Calculated properties

Ga2Te5 (I4/m) by HSE06 hybrid DFT -> unit-cell parameter a 8.104 Å, c 6.917 Å, density 5.684 g/cm^3, average nearest-neighbour interatomic distance 2.700 Å, Ga–neighbour distance averaged over the 4 closest atoms 2.648 Å; vs expt.: a = 7.913, c = 6.848 Å (X-ray diffraction), density = 5.85 g/cm³ (tetragonal)
La2SnI2 (R-3m), lanthanum-site strontium (Sr_{La}), on 1 of 14 sublattice sites by r2SCAN+D3(BJ) -> unit-cell parameter a 4.613 Å, c 32.88 Å, average nearest-neighbor distance at the 6-coordinate dopant site 3.345 Å, relative change in volume per atom 0.094 %
In2GaNSb2 (P3m1) by r2SCAN meta-GGA -> unit-cell parameter a 4.149 Å, c 10.47 Å, density 5.926 g/cm^3, average nearest-neighbour interatomic distance 2.422 Å, minimum atomic pair distance r_min 2.140 Å
V5S8 (C2/m), Ni substituting for V (site 1 of 3), 1 in 10 by GGA-PBEsol -> unit-cell parameter a 11.09 Å, lattice constant b 6.495 Å, c 7.698 Å, average nearest-neighbor distance at the 6-coordinate dopant site 2.333 Å, relative change in volume per atom -1.678 %
Hf2Pd9Sn (P4/mmm), Au substituting for Pd (site 1 of 4), 1 in 18 by r2SCAN meta-GGA -> unit-cell parameter a 4.005 Å, c 11.96 Å, average nearest-neighbor distance at the 12-coordinate dopant site 2.859 Å, relative change in volume per atom 0.800 %
β-GaSe (P63/mmc) by r2SCAN+D3(BJ) -> unit-cell parameter a 3.756 Å, c 16.11 Å; vs expt.: a = 3.755, c = 15.94 Å (hexagonal)
Ca6Sn2NF (Fm-3m) by r2SCAN meta-GGA -> unit-cell parameter a 9.780 Å
SrLaTeSe (R3m) by r2SCAN meta-GGA -> unit-cell parameter a 4.471 Å, c 22.46 Å, density 5.549 g/cm^3, average nearest-neighbour interatomic distance 3.142 Å, minimum atomic pair distance r_min 3.100 Å
D03 Mn3Si by r2SCAN meta-GGA (remark: doubtful: the run may have ended in a false, metastable or unconverged electronic or spin state) -> unit-cell parameter a 5.570 Å; vs expt.: a = 5.728 Å (DO3, powder, X-ray diffraction)
Nb2Cr3Si (P63/mmc) by r2SCAN meta-GGA -> unit-cell parameter a 4.831 Å, c 8.124 Å
TiIrPdCu (F-43m), iridium-site nickel (Ni_{Ir}), on 1 of 8 sublattice sites by GGA-PBEsol -> unit-cell parameter a 6.020 Å, average nearest-neighbor distance at the 8-coordinate dopant site 2.562 Å, relative change in volume per atom -0.704 %
Ni8AgCu3Sn4 (P4/mmm), As substituting for Sn (next to 4 Ag, 2 Cu and 8 Ni), 1 in 8 by r2SCAN meta-GGA -> unit-cell parameter a 4.230 Å, c 11.76 Å, average nearest-neighbor distance at the 14-coordinate dopant site 2.703 Å, relative change in volume per atom -1.086 %